Computed values

With PBEsol, we obtain for the Ge2 O6 Sn1(001) surface (C2/c, No. 15) (t<sub>film</sub> = 5.3 Å) a theoretical bandgap of 1.32 eV.
With PBEsol, we obtain for Al1 Ga4 P5 (R3m, No. 160) a theoretical bandgap of 1.40 eV.
When bulk PbS (Fm-3m) is measured, the band gap is 0.41 eV (bulk). With HSE06, we obtain for the (001) surface of rock-salt PbS (Fm-3m) (5.9 Å film) a theoretical bandgap of 2.17 eV.
Experimentally, Si0.5Ge0.5 (alloy, amorphous) has an optical gap of 1.43 eV (film, hydrogenated a-Si,Ge:H, about 50 at.% Ge, magnetron sputtered, Tauc plot). Calculations on the (001) surface of SiGe (Pmma) (5.6 Å film, hydrogen-capped) with HSE06@PBE yield a theoretical bandgap of 2.58 eV.
Measurements on GeS (Pnma) find a band gap of 1.6 eV (nanostructure, 60 layers, absorption edge). With GLLB-SC, we obtain for a nanosheet of orthorhombic germanium(II) sulfide (Pnma, No. 62) (1 layer thick) a theoretical bandgap of 2.77 eV.
With r2SCAN, we obtain for the (11-20) surface of TiCrC2 (R-3m) (4.4 Å film) a theoretical bandgap of 0.00 eV.
Experiment gives bulk SnWO4 (β, P213) an optical gap of 2.91 eV (powder, microcubes). Calculations on the tin(II) tungstate(110) surface (I4<sub>1</sub>md, No. 109) (t<sub>film</sub> = 9.5 Å) with r²SCAN+D3(BJ) yield a theoretical bandgap of 2.09 eV.
With r2SCAN, we obtain for the CsCl-type ZrRu(110) surface (t<sub>film</sub> = 4.6 Å) a theoretical bandgap of 0.00 eV.
Experiment gives bulk LiCl (NaCl structure, Fm-3m) a band gap of 9.4 eV. Calculations on the rock salt lithium chloride(001) surface (t<sub>film</sub> = 10.1 Å) with PBE yield a theoretical bandgap of 6.02 eV.
With HSE03, we obtain for a (10-10)-oriented slab of cadmium(II) selenide (roughly 11 Å in thickness, outermost Se sites occupied by S) a theoretical bandgap of 2.10 eV.
With PBEsol, we obtain for the Br4 Cd3 F2(100) surface (I4/mmm, No. 139) (t<sub>film</sub> = 7.9 Å) a theoretical bandgap of 2.32 eV.
Calculations on Ge1 Si3 (P-4m2, No. 115) with HSE03 yield a theoretical bandgap of 0.76 eV.
In the lab, bulk PbHfO3 (perovskite, Pbam) shows a band gap of 3.4 eV (optical measurement). Calculations on the lead hafnium oxide(001) surface (Pnma, No. 62) (t<sub>film</sub> = 5.8 Å) with PBEsol yield a theoretical bandgap of 3.56 eV.
Experimentally, bulk InN (P63mc) has a band gap of 0.7 eV (300 K, direct). With PBE, we obtain for the hexagonal indium mononitride(11-20) surface (t<sub>film</sub> = 5.3 Å) a theoretical bandgap of 0.46 eV.
Calculations on the Cd1 S2 Zn1(11-20) surface (R3m, No. 160) (t<sub>film</sub> = 5.9 Å) with GLLB-SC yield a theoretical bandgap of 3.72 eV.
When C (Fd-3m) is measured, the band gap is 5.5 eV (diamond, bulk). With HSE06, we obtain for cubic diamond (carbon) a theoretical bandgap of 5.32 eV.
In the lab, SnO (P4/nmm) shows an optical gap of 4.2 eV (nanostructure, 1 layer, electron energy-loss onset). With r2SCAN, we obtain for a nanosheet of alpha-tin(II) oxide (P4/nmm, No. 129) (4L) a theoretical bandgap of 0.40 eV.
Calculations on YScIn2N4 (Pmm2) with HSE06 yield a theoretical bandgap of 2.35 eV.
When Al0.5In0.5N (alloy, wurtzite, P63mc) is measured, the optical gap is 2.56 eV (film, sputtered on sapphire, degenerate n-type 10^20-10^21 cm-3, Burstein-Moss shifted). With HSE06@PBE, we obtain for the Al1 In1 N2(100) surface (Pna2<sub>1</sub>, No. 33) (t<sub>film</sub> = 8.6 Å) a theoretical bandgap of 2.07 eV.
With HSE06@PBE, we obtain for Cd1 Te5 Zn4 (Cm, No. 8) a theoretical bandgap of 1.78 eV.
With HSE06@PBE, we obtain for a nanosheet of Se1 Te1 W1 (P-3m1, No. 164) (1 layer thick) a theoretical bandgap of 1.93 eV.
Experimentally, bulk AlN (hexagonal, P63mc) has a band gap of 6.0 eV. With PBE0@PBE, we obtain for the w-aluminium nitride(10-10) surface (t<sub>film</sub> = 10.8 Å) a theoretical bandgap of 4.66 eV.
Calculations on Ga1 In1 S1 Se1 (R3m, No. 160) with r²SCAN+rVV10 yield a theoretical bandgap of 1.17 eV.
Calculations on a nanosheet of Mo1 Se1 Te1 (Pmn2<sub>1</sub>, No. 31) (4L) with LDA yield a theoretical bandgap of 0.00 eV.